## 6H-CdI2 (space group P3m1)
HSE06 results
calculated energy band gap: 3.18 eV
experiment: CdI2 (P63mc): band gap = 3.2 eV (an indirect gap, at an unstated temperature, by optical absorption, on a single crystal)

## Cd2SeTe (space group P3m1), (11-20) surface, 8.9 Å film
PBE0@PBE results
calculated energy band gap: 2.93 eV